DFT results

DFT-LDA predicts that Si₃Ge₅ [P4̄3m] has a cell volume per atom of 21 Å³/atom. DFT (PBEsol) predicts that a neutral cadmium vacancy (next to 2 S and 4 Se) in Cd₂SSe [P4/mmm] (supercell size: 32 atoms) has an average outward breathing displacement of the defect's nearest neighbours of 0.107 Å and a maximum host-atom displacement Δr_max of 0.191 Å. r2SCAN meta-GGA gives an atomically thin sheet of InSbTeSe₂ (remark: doubtful) a VBM depth below vacuum of 5.8 eV. DFT (PBEsol) predicts that a neutral nickel vacancy in nickel monoxide (NiO) [R3̄m] (supercell size: 28 atoms) has an average outward breathing displacement of the defect's nearest neighbours of 0.175 Å and a maximum host-atom displacement Δr_max of 0.177 Å. r2SCAN meta-GGA predicts that a (100) slab of NaCuSe [P4/nmm] (10.1 Å thick layer) has an electron affinity χ of 3.1 eV. DFT (PBEsol) gives an arsenic-on-selenium substitution in CuRh₂Se₄ [I4₁/amd] (1 in every 16 substituted) a near-Fermi-level density of states (DOS, window half-width ≈ 0.4 eV) of 0.374 states/eV per atom. DFT (PBEsol) predicts that the (11-20) surface of ZrBeSi [P63/mmc] (5.6 Å film) has a γ_surf of 2.5 J/m^2. DFT (PBE) gives a (112̄0) slab of La₂FeAlO₆ [R3̄] (5.5 Å thick layer) (remark: not the ground state) a VBM depth below vacuum of 4.4 eV. MACE-MPA-0+D3(BJ) (machine-learned potential) gives TiSn₂S₆ [C2/m] a cell volume per atom of 21 Å³/atom. optB88-vdW predicts that an atomically thin sheet of Bi₂SSeTe [R3m] (2-layer-thick film) (remark: doubtful) has a VBM depth below vacuum of 5.1 eV. DFT (PBEsol) predicts that MgCdSn2O6 [R3] has an elastic modulus C13 of 84.44 GPa, an elastic modulus C33 of 186.6 GPa and an elastic modulus C44 of 48.89 GPa. DFT (PBEsol) gives hexagonal barium cobaltate a near-Fermi-level density of states (DOS, window half-width ≈ 0.4 eV) of 0.448 states/eV per atom, a spin polarization near the Fermi level of -70.94 % and a largest single-site spin moment (m_max) of 0.773 μB. Experimentally, it has an ordered moment of 0.53 μB (hexagonal, chains of face-sharing CoO6 octahedra, for Co, neutron powder diffraction). HSE06@PBE gives an atomically thin sheet of aurous bromide (AuBr) [P4₂/ncm] (4-layer-thick film) an electron affinity χ of 3.3 eV. DFT (PBE) predicts that TiMn₂B₆ [R3̄m] has a crystal density of 5.164 g/cm^3, a mean nearest-neighbor separation of 1.916 Å, an a of 5.188 Å, a lattice parameter c of 9.213 Å, an average distance between Mn and its 12 nearest neighbours of 2.311 Å and an average distance between Ti and its 12 nearest neighbours of 2.316 Å. DFT (PBEsol) gives an aluminum-on-silicon substitution (site 1 of 4) in Co₂PtNiSi₄ [Pm] (x_Al = 25%) a near-Fermi-level density of states (DOS, window half-width ≈ 0.4 eV) of 0.428 states/eV per atom. DFT (PBEsol) predicts that Li₂MgAg₃ [P3̄m1] (remark: doubtful: it includes the strain energy of another functional's geometry) has an energy relative to the composition-weighted average of MgAg and LiAg in their Pm3̄m forms of 1.848 meV per atom.